HfZrO4 (hafnium zirconium oxide) (Pc), 10 GPa by DFT (PBEsol) -> volume 10.8 Å³/atom
monoclinic InGaO3, uniaxial strain ε = -1% along [010] by DFT (PBEsol) -> volume 12.3 Å³/atom [measured: unstrained InGaO3 (P63/mmc): volume 11.42 Å³/atom (diffraction)]
normal spinel Mg2TiO4 (Fd-3m) by PET-MAD-S 1.6 (machine-learned potential) -> volume 10.5 Å³/atom
TaSbO5 (Pm), (100)-plane biaxial strain: -1.6% by SevenNet-0 (machine-learned potential) -> volume 13.9 Å³/atom
SnSiGe2 (Pm), uniaxial strain ε = -2% along [001] by DFT (PBEsol) -> volume 24.4 Å³/atom
corundum-type Ti2O3 (R-3c), uniaxial strain ε = -1% along [11-20] by PET-OMat-S (machine-learned potential) -> volume 10.6 Å³/atom [measured: unstrained Ti2O3 (R-3c): volume 10.44 Å³/atom (diffraction)]
BaSrHfZrO6 (Pmmm) by optB88-vdW -> volume 14.6 Å³/atom
C (P43212) by PET-OMat-S (machine-learned potential) -> volume 5.7 Å³/atom [measured: C (Fd-3m): volume 5.67 Å³/atom (diffraction)]
Ca6O4SeS (P-3m1) by PBE+D3(BJ) -> volume 16.9 Å³/atom
Tl-2201 (Tl2Ba2CuO6) (I4/mmm), uniaxial strain ε = -1% along [001] by PET-OMAD-S (machine-learned potential) -> volume 15.6 Å³/atom [measured: unstrained Tl2Ba2CuO6 (Cmce): volume 15.87 Å³/atom (diffraction)]
Zr10CrSb5 (I422), +1% uniaxial strain along [110] by revPBE -> volume 22.4 Å³/atom
ZrWC2 (zirconium tungsten carbide) (P-6m2) by rev-vdW-DF2 -> volume 11.8 Å³/atom
HfFe5Sn2Ge2 (hafnium iron tin germanide) (Cm) by DFT (PBE) -> volume 16.3 Å³/atom
intermetallic AlCo3 (P-6m2) by MACE-MPA-0 (machine-learned potential) -> volume 11.7 Å³/atom
LiSnNO (Pca21) by DFT (PBEsol) -> volume 12.9 Å³/atom
Ga2PAs (R3m), R3m order with 38% unlike pairs by PET-MAD-S 1.6 (machine-learned potential) -> volume 21.5 Å³/atom
HfGeSiN4 (Cm), (001)-plane biaxial strain: -2.4% by DFT (PBE) -> volume 11.0 Å³/atom
Cu2OSe (C2) by PET-OMat-S (machine-learned potential) -> volume 15.3 Å³/atom
Ba3Zr2S7 (barium zirconium sulfide) (I4/mmm) by DFT (r2SCAN) -> volume 26.9 Å³/atom [measured: volume 26.55 Å³/atom (295 K, diffraction)]
τ-Nb2Ni21B6 by DFT (PBE) -> volume 10.0 Å³/atom
BaPbZr2O6 (Pmm2) by MACE-MPA-0 (machine-learned potential) -> volume 15.3 Å³/atom
Nb2VN3 (niobium vanadium nitride) (C2/m) by PET-OMat-S (machine-learned potential) -> volume 10.2 Å³/atom
Si5Ge3Sn2 (R3m) by PET-OMat-S (machine-learned potential) -> volume 24.3 Å³/atom
AlB2-type NbB2 (P6/mmm), uniaxial strain ε = +1.5% along [1-100] by PET-OMat-S (machine-learned potential) -> volume 9.4 Å³/atom